Task: estimate the r2SCAN+D3(BJ) result for Bi2S2Se in R-3m (-0.8% uniaxial strain along [1-100]).
Answer: computed lowest direct bandgap 1.103 eV

Task: estimate the PBEsol result for CdPo in F-43m.
Answer: cell volume per atom 37 Å³ per atom
In the lab, it shows a volume of 37.01 Å³/atom (diffraction).